First-principles data

Within PBEsol, hexagonal ZnS is found to have a lowest optical phonon at the zone centre (negative if imaginary) of 65.13 cm⁻¹, a mean electronic relative permittivity of 5.990, a long-wavelength refractive index (mean over directions) of 2.447 and a birefringence (extraordinary less ordinary index) of 0.025. Experimentally, ZnS (F-43m) has a refractive index of 2.34 (at 671 nm). Experimentally, ZnS (wurtzite, P63mc) has a size of the birefringence of 0.02. Experimentally, ZnS (zincblende, F-43m) has an electronic permittivity of 5.14.

Within PBE, OsTe2 [Pa-3] (remark: doubtful) is found to have a density of states within about 0.4 eV of the Fermi level of 0.099 states/eV per atom.